Calculated properties

* AuInB2C2 (space group P-3m1), on the lattice of LiAuB2C2: GGA-PBEsol electronic density of states near the Fermi level (within about 0.2 eV) 0.206 states/eV per atom
* Al3As2Sb (space group P3m1), +1% biaxial strain in the (0001) plane, other dimensions held: WC (remark: doubtful: the gap is so narrow that the bands may be inverted) CBM effective mass 0.19 m₀
* Ni2CuSn intermetallic (space group P3m1), -3% biaxial strain in the (0001) plane: DFT-LDA electronic density of states near the Fermi level (within about 0.4 eV) 0.577 states/eV per atom
* RuNiGeSi (space group Pm): MACE-MPA-0 (machine-learned potential) (remark: without LO-TO splitting) highest optical phonon frequency at Γ 351 cm^-1
* Heusler AlRu2Nb: GGA-PBEsol unit-cell parameter a 6.122 Å, crystal density 9.322 g cm⁻³, nearest-neighbor distance averaged over all atoms 2.651 Å [lab value: a = 6.135 Å (diffraction)]
* wurtzite ZnO (space group P63mc), +1% uniaxial strain along [0001], other dimensions held: GGA-PBE theoretical energy band gap 0.69 eV [lab value: unstrained ZnO (wurtzite, P63mc): band gap = 3.37 eV]
* Be2Cr intermetallic (space group Fd-3m), at 9 GPa: SevenNet-l3i5 (machine-learned potential) bulk modulus K 265 GPa
* CrHoSi2O7 (space group Cmme): PBE+U E_f -3.16 eV per atom